PBEsol predicts that hexagonal AlCTiW (P6₃mc, hexagonal) (remark: without LO-TO splitting) has a highest Γ-point phonon frequency of 704 cm-1.
PET-OMAD-S (machine-learned potential) gives HfSiO4 (I41/amd) (remark: without LO-TO splitting) a highest Γ-point phonon frequency of 1001 cm-1. In experiments on HfSiO4 (I41/amd), the highest zone-centre phonon is 1018 cm⁻¹ (Raman spectroscopy).